Computed values

When TiSiO4 (Cmmm) (ε_biax = -1% in the (001) plane) is calculated with DFT-LDA, the CBM effective mass is 0.83 m_0.

When Ag2HOI (Pnma) is calculated with PBE+D4, the CBM effective mass is 0.30 m_0.

When Sc2GeSiO7 (Cm) is calculated with r2SCAN meta-GGA, the CBM effective mass is 2.17 m_0.

When PbCdSe2 (P3m1) is calculated with r2SCAN+rVV10, the CBM effective mass is 0.36 m_0.

We ran r2SCAN meta-GGA on ordered PbSn2S0.5Se2.5 (Cm) (remark: doubtful: the gap is so narrow that the bands may be inverted) and found that its CBM effective mass is 0.19 m_0.

We ran DFT (PBEsol) on SiO2 (Fddd) (-0.5% uniaxial strain along [100]) and found that its CBM effective mass is 0.52 m_0. As measured, SiO2 (amorphous) has an electron mass of 0.5 m_e (film, tunnelling effective mass, thermally grown thin oxide, Fowler-Nordheim tunnelling).

We ran DFT (PBE) on ordered Hf0.5Zr0.5GeO4 (I-4) and found that its CBM effective mass is 0.87 m_0.

When Al8P7As (Cm) (+1% biaxial strain in the (010) plane) is calculated with GLLB-SC (remark: doubtful), the CBM effective mass is 0.23 m_0.

We ran DFT (PBE) on Zn4Te3S (P-43m) (-2.4% biaxial strain in the (001) plane) (remark: doubtful) and found that its CBM effective mass is 0.25 m_0.

When a sheet of InS (+2.4% uniaxial strain along a shortest lattice vector, other dimensions held) is calculated with PBE+D3(BJ)+SOC, the CBM effective mass is 0.24 m_0.

We ran DFT-LDA on HfGeO4 (P-4m2) and found that its CBM effective mass is 0.26 m_0.

We ran optB88-vdW on OsSb2 (Pnnm) (+2% axial strain in the [100] direction) (remark: doubtful) and found that its CBM effective mass is 0.74 m_0.

When ZrGeO4 (Pmn2_1) (+3% (100) biaxial strain, out-of-plane dimension fixed) is calculated with MS2, the CBM effective mass is 0.34 m_0.

When WMoO6 (Pm) is calculated with rVV10 (remark: doubtful), the CBM effective mass is 0.85 m_0.

When ordered Hg0.2Zn0.8S0.6Se0.4 (R3m) is calculated with DFT (PBEsol), the CBM effective mass is 0.10 m_0.

When ordered Ge2.5Si0.5N4 (F-43m) is calculated with DFT (PBE), the CBM effective mass is 0.39 m_0.

We ran DFT (PBE) on AlIn2Ga3N6 (Cm) (under uniaxial strain of +1.5% in the [100] direction, other dimensions fixed) and found that its CBM effective mass is 0.12 m_0.

When LaAlTa2S8 (C2) is calculated with DFT (PBE) (remark: doubtful), the CBM effective mass is 1.66 m_0.

When PbTeO3 (P2_1/m) (+2% axial strain in the [010] direction) is calculated with r2SCAN meta-GGA, the CBM effective mass is 1.55 m_0.

When NaCl-type RbI is calculated with RPBE (remark: doubtful: the differences between the cells may be largely numerical noise or rounding), the CBM effective mass is 0.36 m_0. Experimentally, RbI (Fm-3m) has an electron mass of 0.365 mₑ (the bare band mass, the polaron's being 0.72).

We ran DFT (PBEsol) on Mg3CdS4 (P-43m) and found that its CBM effective mass is 0.23 m_0.

When KSn2Cl5 (I4/mcm) (pressurized to 1 GPa) is calculated with DFT-LDA, the CBM effective mass is 0.43 m_0.

We ran DFT-LDA on ordered Sc0.6In0.2Al0.2N (R3m) and found that its CBM effective mass is 0.45 m_0.

When Hf2ZrSiO8 (Cmmm) (on the lattice of Hf2ZrTiO8) is calculated with r2SCAN meta-GGA, the CBM effective mass is 1.01 m_0.

We ran DFT (PBEsol) on ordered PbHf0.5Ti0.5O3 (Fm-3m) (remark: doubtful) and found that its CBM effective mass is 0.76 m_0.

We ran PBEsol+D3(BJ) on Be3MgS2Te2 (R3m) and found that its CBM effective mass is 0.40 m_0.

When ordered SrHf0.5Ti0.5O3 (C2/m) (lattice fixed to that of Sr2HfSnO6) is calculated with r2SCAN meta-GGA (remark: doubtful), the CBM effective mass is 0.82 m_0.

When a 2D slab of HfSSe (uniaxially strained by +0.8% along a shortest lattice vector) is calculated with DFT (PBEsol) (remark: doubtful), the CBM effective mass is 0.35 m_0.

When Cd2HgS3 (P3m1) (+2% (0001) biaxial strain, out-of-plane dimension fixed) is calculated with DFT (PBEsol), the CBM effective mass is 0.04 m_0.

We ran DFT (PBE) on ordered Sn0.5Si0.5O2 (Pmn2_1) (ε_biax = -0.5% in the (001) plane) and found that its CBM effective mass is 0.29 m_0.

When As2Se3 (C2/m) (-2% uniaxial strain along [001]) is calculated with DFT-LDA, the CBM effective mass is 0.20 m_0. Experiment gives unstrained As2Se3 (phase not stated) an electron mass of 0.36 m_e.

When BaSnZr2O6 (Pmm2) is calculated with r2SCAN meta-GGA, the CBM effective mass is 0.85 m_0.